At the PBEsol level, MgAlCH (P4/mmm) (+0.75% uniaxial strain along [110]) shows a volume of 9.9 Å³ per atom.
At the SCAN level, Cr3Si (trichromium silicide) (Pm-3n) shows a volume of 11.1 Å³ per atom. In the lab, Cr3Si (Pm-3n) shows a volume of 11.81 Å³/atom (diffraction).